Simulation summary

Crystal & Space group & System & expt. & Theory & Remark & Result \\
\hline
FeTeCl$_7$ & P1, #1 & at 8 GPa & - & HSE06+D3(BJ) & - & maximum site-projected spin moment 3.935 μB \\
HfCrRuAl & F$\bar{4}$3m, #216 & tetrahedral spin order & - & DFT (LDA) & - & maximum site-projected spin moment 2.322 μB; E − E(FM start) 144.6 meV per Cr atom \\
TlNiAlF6 & P312 & - & - & mTASK & - & maximum site-projected spin moment 1.832 μB \\
spinel CdCr$_2$Se$_4$ & - & - & - & BLYP & - & maximum site-projected spin moment 3.125 μB \\
TiVPtS$_6$ & Cm, #8 & in the unit cell of TiVPtSe$_6$ & - & MS-B86bl & - & maximum site-projected spin moment 1.242 μB \\
V$_2$Re$_2$S$_3$Te$_5$ & P3m1, #156 & in the unit cell of Mo$_2$Re$_2$S$_3$Te$_5$ & - & DFT-HSE06 & doubtful & maximum site-projected spin moment 1.528 μB \\
MnPdPtO$_6$ & P$\bar{3}$1c, #163 & FM & - & DFT-PBEsol & - & maximum site-projected spin moment 2.722 μB \\
NiAlCl6 & C2/m & +3% biaxial strain in the (100) plane & - & DFT-HSE06 & - & maximum site-projected spin moment 1.026 μB \\
EuMgBi2 & I4/mmm & - & - & PBEsol+SOC & - & maximum site-projected spin moment 6.531 μB; maximum absolute site-resolved orbital moment m$_{orb}$ 0.311 μB \\
CaVI$_4$ & P2/m, #10 & - & - & HSE06+D3(BJ) & - & maximum site-projected spin moment 2.688 μB \\
Mn2NiMoO6 & R3 & at 6 GPa & - & DFT-HSE06 & doubtful & maximum site-projected spin moment 4.385 μB \\
BaMnOsO$_6$ & P$\bar{3}$1c, #163 & - & - & DFT-r2SCAN & - & maximum site-projected spin moment 2.696 μB \\
Cs$_2$ReF$_6$ & P$\bar{3}$m1, #164 & biaxially strained by +1.5% in the (0001) plane, cell otherwise fixed & - & DFT-HSE06 & - & maximum site-projected spin moment 1.558 μB \\
BaCoO2 & Cmme & +1.5% biaxial strain in the (010) plane, other dimensions held & - & DFT-r2SCAN & - & maximum site-projected spin moment 2.508 μB \\
CdCr2VO6 & R3 & +3% uniaxial strain along [11-20] & - & DFT-HSE06 & - & maximum site-projected spin moment 2.617 μB \\
SnMnO$_4$ & P2$_1$/c, #14 & - & - & DFT-PBEsol & - & maximum site-projected spin moment 2.633 μB \\
KCdCrBr6 & P312 & - & - & DFT-HSE06 & - & maximum site-projected spin moment 3.057 μB \\
Fe$_3$NiS$_6$ & R$\bar{3}$, #148 & - & - & DFT-HSE06 & doubtful & maximum site-projected spin moment 3.827 μB \\
Ba$_2$PrRuO$_6$ & P4/mmm, #123 & ε = +4.5% along [100], all other strain components zero & unstrained Ba2PrRuO6 (P21/c): ordered moment 2.2 μB (powder, for Pr, 7 K, neutron diffraction) & DFT-PBEsol & - & maximum site-projected spin moment 1.220 μB; uniaxial stress σ (positive in tension) 9.736 GPa \\
MnSnGe & I4mm, #107 & - & - & HSEsol & - & maximum site-projected spin moment 3.867 μB \\
Co5Pd & P-3m1 & - & - & DFT-PBEsol & - & maximum site-projected spin moment 1.777 μB \\
C$_{12}$H$_{10}$CuN$_{12}$ & P$\bar{1}$, #2 & (001) in-plane biaxial strain of -1.5% & - & rVV10 & - & maximum site-projected spin moment 0.615 μB; E$_{strain}$ 0.446 meV per atom; direction-averaged in-plane stress σ$_{ip}$ (positive for tension) -0.482 GPa \\
HfFe$_4$Al & F$\bar{4}$3m, #216 & tetrahedral spin order & - & DFT-PBEsol & - & maximum site-projected spin moment 1.066 μB; total energy with respect to the ferromagnetically initialised state 128.2 meV per Fe atom \\
Mg$_7$MnO$_8$ & P4/mmm, #123 & uniaxial [110] strain of -0.5% & - & DFT-PBEsol & - & maximum site-projected spin moment 4.369 μB; E$_{strain}$ 0.252 meV per atom; uniaxial stress σ (positive in tension) -1.462 GPa \\
CsCrTeO6 & P312 & at 5 GPa & - & DFT-HSE06 & - & maximum site-projected spin moment 1.178 μB \\
CsVCl3 & P63/mmc & +0.5% biaxial strain in the (0001) plane & unstrained CsVCl3 (P63/mmc): ordered moment 1.97 μB (for V, neutron diffraction) & M06-SX & doubtful: the run may have ended in a false, metastable or unconverged electronic or spin state & maximum site-projected spin moment 2.282 μB \\
Rb$_3$RhO$_4$ & I4/mmm, #139 & ε = -3% along [100], all other strain components zero & - & DFT-r2SCAN & - & maximum site-projected spin moment 0.932 μB; E$_{strain}$ 5.679 meV per atom; uniaxial stress σ (positive in tension) -2.954 GPa \\
Ti3VS6Se2 & P3m1 & - & - & HSEsol & - & maximum site-projected spin moment 1.185 μB \\
Cr$_2$TiW$_2$N$_5$ & P3m1, #156 & - & - & DFT-HSE06 & - & maximum site-projected spin moment 2.169 μB \\
Co$_2$PbF$_{10}$ & C2, #5 & - & - & DFT-r2SCAN & - & maximum site-projected spin moment 3.150 μB \\
CoGa2S4 & I-4 & spins up-up-down & - & LDA+U & - & maximum site-projected spin moment 2.376 μB; total energy relative to the calculation initialised with parallel magnetic moments -3.132 meV per Co atom \\
HfTaRu2O8 & C2/m & - & - & DFT-HSE06 & - & maximum site-projected spin moment 1.212 μB \\